Calculated properties

1. LiNbO3-type InFeO₃: r2SCAN meta-GGA (remark: not the ground state) volume 11.5 Å3/atom [measured: InFeO3 (P63/mmc): volume 11.67 Å³/atom (296 K, diffraction)]
2. Ta3NbO10 [Pmm2], +2% biaxial strain in the (100) plane: PET-OMAD-S (machine-learned potential) volume 12.8 Å3/atom
3. Ti2CN [R-3m], at 5 GPa: DFT (PBEsol) volume 9.4 Å3/atom
4. hexagonal CdS: DFT-LDA volume 24.1 Å3/atom [measured: volume 25.12 Å³/atom (diffraction)]
5. B20 MnSi [P213], +1.2% uniaxial strain along [110]: MACE-MPA-0 (machine-learned potential) volume 11.8 Å3/atom [measured: unstrained MnSi (P213): volume 11.82 Å³/atom (diffraction)]
6. Zr3GeO8 [Pmmm], +1% uniaxial strain along [010]: r2SCAN meta-GGA volume 12.2 Å3/atom [measured: unstrained Zr3GeO8 (I-42m): volume 10.91 Å³/atom (diffraction)]
7. Ta3VSe10 [Amm2], at 0.5 GPa: DFT (PBEsol) volume 30.7 Å3/atom
8. MgCd₂ZnSe₄ [I4̄]: DFT (PBE) volume 27.4 Å3/atom